With GAM, we obtain for Ba2LaCoO6 in Fm-3m, No. 225 a V/N of 15.4 Å³/atom.
Calculations on Pd3Au2Al in Cmmm, No. 65 ((001) biaxial strain, ε = -3%) with DFT (PBEsol) yield a V/N of 15.0 Å³/atom.
With r2SCAN meta-GGA, we obtain for Pd4AuIn in C2/m, No. 12 a V/N of 16.1 Å³/atom.
Calculations on In4AlNSb4 in R3m, No. 160 with r2SCAN meta-GGA yield a V/N of 29.8 Å³/atom.
Calculations on ScPt6Ag in P4/mmm, No. 123 ((001) biaxial strain, ε = -0.8%) with HSE06 hybrid DFT yield a V/N of 15.5 Å³/atom.
Calculations on In4BN4Sb in R3m, No. 160 with r2SCAN+rVV10 yield a V/N of 16.4 Å³/atom.
With HSE06 hybrid DFT, we obtain for RbMgCuTe2 in I-4m2, No. 119 (under uniaxial strain of +1% in the [110] direction) a V/N of 30.6 Å³/atom.
Calculations on Ni2Cu4Al7Sn in Pm, No. 6 with DFT (PBEsol) yield a V/N of 14.2 Å³/atom.
Calculations on Ta3Ru in P4/mmm, No. 123 ((001) biaxial strain, ε = -0.75%) with MACE-MPA-0 (machine-learned potential) yield a V/N of 16.9 Å³/atom.
Calculations on anatase-type zirconia with PET-OMAD-S+D3(BJ) (machine-learned potential) yield a V/N of 14.0 Å³/atom. In experiments on ZrO2 (P21/c), the volume is 11.72 Å³/atom (diffraction).
Calculations on n = 2 Ruddlesden–Popper Sr3Ti2O7 ((100) biaxial strain, ε = +1.5%) with HSE06 hybrid DFT yield a V/N of 13.1 Å³/atom. In experiments on unstrained Sr3Ti2O7 (I4/mmm), the volume is 12.92 Å³/atom (diffraction).
Calculations on Y4LuSb5 in I4/m with MACE-MPA-0 (machine-learned potential) yield a V/N of 29.7 Å³/atom.
With CAM-B3LYP, we obtain for Cu2ZnTiS2Se2 in Fmm2, No. 42 a V/N of 21.0 Å³/atom.
With PET-OMat-S (machine-learned potential), we obtain for Hf3V5Zn2 in Amm2, No. 38 a V/N of 16.4 Å³/atom.
With HSE06 hybrid DFT, we obtain for SrMoO3 in Imma (-0.8% biaxial strain in the (001) plane) (remark: doubtful) a V/N of 12.2 Å³/atom.
Calculations on KH2OCl in Pmma, No. 51 with TM yield a V/N of 18.2 Å³/atom.